Simulation summary

SevenNet-0 (machine-learned potential) run on Li2PNO2 (space group Cmc21), +3% biaxial strain in the (010) plane finished: volume = 10.3 Å³/atom
PET-OMat-S (machine-learned potential) run on Ru5Ir3Ag2 (space group Cmmm) finished: volume = 14.7 Å³/atom
PBEsol run on barium titanium tantalum oxide (Ba2TiTaO6) (space group Fm-3m) finished: volume = 13.2 Å³/atom
PBEsol run on CSi7 (space group Cm), (001) in-plane biaxial strain of -1.5% finished: volume = 16.9 Å³/atom
MACE-MPA-0 (machine-learned potential) run on rock-salt HfN (space group Fm-3m), at 5 GPa finished: volume = 11.5 Å³/atom [observed: HfN (Fm-3m) at ambient pressure: volume = 11.53 Å³/atom (diffraction)]
rev-vdW-DF2 run on tungsten molybdenum selenide (WMo3Se8) (space group P-6m2) finished: volume = 20.5 Å³/atom
PBE run on aluminum orthoniobate (AlNbO4) (space group P-4m2) finished: volume = 10.1 Å³/atom
r²SCAN run on rhombohedral GeSe (space group R3m) finished: volume = 23.4 Å³/atom [observed: GeSe (Pnma): volume = 22.91 Å³/atom (diffraction)]
PET-OMAD-S (machine-learned potential) run on YAl2 (space group Fd-3m) finished: volume = 19.8 Å³/atom
MACE-MPA-0 (machine-learned potential) run on TaNb2N3 (space group P-3m1) finished: volume = 11.1 Å³/atom
PBE run on K2ClBr (space group P4/mmm) finished: volume = 30.6 Å³/atom
EAM (force field) run on hexagonal Mg2Ni (space group P6222), -2% uniaxial strain along [0001] (remark: doubtful: it relaxed to a cell whose proportions differ from the given one's by over 8%) finished: volume = 19.1 Å³/atom [observed: unstrained Mg2Ni (P6222): volume = 17.17 Å³/atom (diffraction)]